- yttrium orthoaluminate (space group Pmc21): r2SCAN+rVV10 formation energy -3.64 eV/atom; vs expt.: YAlO3 (perovskite, Pnma): formation enthalpy = -1813.4 kJ/mol (298 K)
- YCo2SiSb (space group I4mm): r²SCAN (remark: without LO-TO splitting) ω_max(Γ) 386 cm⁻¹
- InAl2P2Sb (space group P3m1), +2.4% biaxial strain in the (0001) plane: r²SCAN a 4.197 angstrom, unit cell dimension c 10.12 angstrom, calculated density 3.791 g/cc, average nearest-neighbor distance 2.496 angstrom, shortest In–X distance (X in the first shell) 2.552 angstrom, maximum first-shell In–neighbour separation r_max 2.715 angstrom
- AuCuRb2Se2 (space group C2/m), +2% strain along the [001] axis, no transverse cell relaxation: DFT-LDA strain energy 2.368 meV per atom, tension-positive uniaxial stress 1.133 GPa
- Ag3FH2 (space group Immm), at 1.5 GPa: HSE (remark: without LO-TO splitting) ω_max(Γ) 868 cm⁻¹
- FeNi2Te4 (space group C2/m), +1% biaxial strain in the (001) plane: r²SCAN mean density of states in a window of roughly ±0.2 eV centred on E_F 0.706 states/eV per atom, strain energy 1.971 meV per atom, mean in-plane normal stress in the tension-positive convention 1.566 GPa
- AgCNS (space group Pnnm), +0.75% biaxial strain in the (001) plane: r2SCAN+D3(BJ)+SOC strain energy 0.271 meV per atom, mean in-plane normal stress in the tension-positive convention 0.283 GPa
- Ca2Ge (space group Fm-3m), -1.5% biaxial strain in the (001) plane: GGA-PBEsol cell volume per atom 29.3 Å³ per atom; vs expt.: unstrained Ca2Ge (P63mc): volume = 31.39 Å³/atom (diffraction)